Simulation summary

formula	symmetry	case	theory	remark	result	measured
monoclinic GaAlO3	C2/m	(100) surface, 5.8 Å film	PBEsol	-	electron affinity 3.8 eV	-
ScAlSe3	P3m1	2D slab, 1 layer	HSEsol	doubtful	valence band maximum below the vacuum level 4.9 eV	-
GeSi5	I-4m2	-	HSE06@PBE	-	computed direct gap Eg,dir 1.162 eV	-
Cd2Al5 (100) surface	I4/mmm	4.4 Å film	PBEsol	-	surface energy 0.9 J/m^2	-
Zr2CSi (010) surface	Pmc21	15.1 Å film	PET-OMat-S (machine-learned potential)	-	surface energy 1.9 J/m^2	-
Nb	I4/mmm	neutral Nb interstitial, under +1.5% of biaxial strain in the (001) plane, 32-atom cell, from the pure elements	EAM (force field)	-	defect formation enthalpy ΔHf 4.6 eV	-
In3GaAl2P6	P1	-	PET-OMAD-S (machine-learned potential)	-	K0 73 GPa	-
IGZO	Imma	neutral zinc antisite on the indium site (Zn_In), 28-atom cell	r2SCAN	-	mean radial displacement of the defect's first coordination shell (positive outward) -0.071 Å; maximum host-atom displacement 0.076 Å	-
Al3AsSb2	Imm2	-	LDA	without LO-TO splitting	maximum zone-center phonon frequency (no LO-TO splitting) 348 1/cm	-
Fe2Ni (110) surface	Cmme	5.8 Å film	LDA	doubtful: it includes the strain energy of another functional's geometry	surface energy 3.1 J/m^2	-
ordered Sc0.5In0.5N (010) surface	Pmmn	4.6 Å film	r2SCAN	-	computed direct gap Eg,dir 2.119 eV	-
GaAl3As4	P2/m	Pb substituting for Al (site 3 of 3), 1 in 12	PET-OMat-S (machine-learned potential)	-	substitution energy E_sub 1.1 eV	-
Sb2SeTe2	-	neutral tellurium antisite on the selenium site (Te_Se) in a sheet, 35-atom cell, from the pure elements	PBEsol	-	defect formation enthalpy ΔHf 0.2 eV	-
NbSiC2	P63mc	Ta substituting for Nb, 1 in 8	LDA	-	unit cell dimension a 3.163 Å; c 10.96 Å; mean dopant-site bond length (CN = 4) 2.050 Å; relative change in volume per atom 0.051 %	-
ordered In0.5Ga0.25Al0.25N	P3m1	neutral aluminum antisite on the gallium site (Al_Ga), 32-atom cell	revTPSS	-	computed max. energy gap near EF 0.492 eV; computed ε(lowest unoccupied) − ε(highest occupied) 0.492 eV	-
TiPdSi2	Pmn21	-	WC	-	mean density of states in a window of roughly ±0.2 eV centred on EF 0.418 states/eV per atom	-
AgSbSeTe	P3m1	(11-20) surface, 8.5 Å film	HSE06@PBE	-	valence band maximum below the vacuum level 5.4 eV	-
In3Ga3Se4Te2	-	2D slab	PBE	-	valence band maximum below the vacuum level 5.5 eV	-
ordered In0.8Al0.2Sb	Cm	neutral indium vacancy (V_In) (site 1 of 4), 30-atom cell	HSE06	doubtful	total magnetic moment per cell 0.000 Bohr magnetons; maximum site-projected spin moment 0.001 Bohr magnetons	-
CaFeP2O7	P-1	silicon replacing phosphorus (Si_P) (site 1 of 2), 1 in 8	PBEsol	-	total magnetic moment per cell 17 Bohr magnetons; maximum site-projected spin moment 3.510 Bohr magnetons	-
AuCuSn2 (010) surface	Imm2	5.2 Å film	r2SCAN	-	mean density of states in a window of roughly ±0.2 eV centred on EF 0.564 states/eV per atom	-
SrSnP	P4/nmm	(100) surface, 6.5 Å film	r2SCAN	-	work function φ 3.3 eV	-
ZnGe2O5	Cmcm	-	r2SCAN	-	Hill shear modulus 71.86 GPa; Young's modulus (Voigt–Reuss–Hill average) 192.4 GPa; highest Γ-point phonon frequency of the simulation cell 861.6 1/cm; polycrystalline Poisson's ratio ν (Hill average) 0.339; longitudinal sound velocity vl (polycrystalline) 7.216 km s⁻¹; transverse sound velocity vt of the polycrystalline aggregate 3.565 km s⁻¹	-
Y3NbO7	Cmcm	-	PBE	-	hole conductivity effective mass (directional harmonic mean) 2.053 mₑ	-
Si2GeSn	P-6m2	neutral Sn vacancy, 32-atom cell, from the pure elements	PBE	doubtful: it includes the strain energy of another functional's geometry	defect formation enthalpy ΔHf 0.8 eV	-
orthorhombic strontium hafnate	Pnma	zirconium replacing hafnium (Zr_Hf), 1 in 8	r2SCAN	-	computed max. energy gap near EF 4.696 eV; computed ε(lowest unoccupied) − ε(highest occupied) 4.696 eV	SrHfO3 (Pnma): band gap 6.1 eV (film, spectroscopic ellipsometry)
InTe	P63/mmc	sheet, 1 layer	PBE+D3(BJ)	-	⟨dNN⟩ 2.824 Å; out-of-plane distance between the outermost atoms 5.600 Å; unit cell dimension a 4.313 Å	-
AlGa5P6 (010) surface	Cm	17.5 Å film	HSE06@PBE	-	electron affinity 4.0 eV	-
lead sulfide (11-20) surface	P63mc	8.2 Å film	r2SCAN	-	valence band maximum below the vacuum level 4.8 eV	PbS (Fm-3m): ionisation energy 5 eV (photoemission threshold)
wurtzite magnesium telluride (10-10) surface	-	8.0 Å film	LDA	-	electron affinity 3.9 eV	-
ordered AlP0.5As0.5 (11-20) surface	P3m1	7.9 Å film	PBE	-	valence band maximum below the vacuum level 5.7 eV	-
Na2LiRh3O6	C2/m	-	r2SCAN	-	ΔE_mix vs. R-3m NaRhO2 and R-3m LiRhO2 13.40 meV per atom	-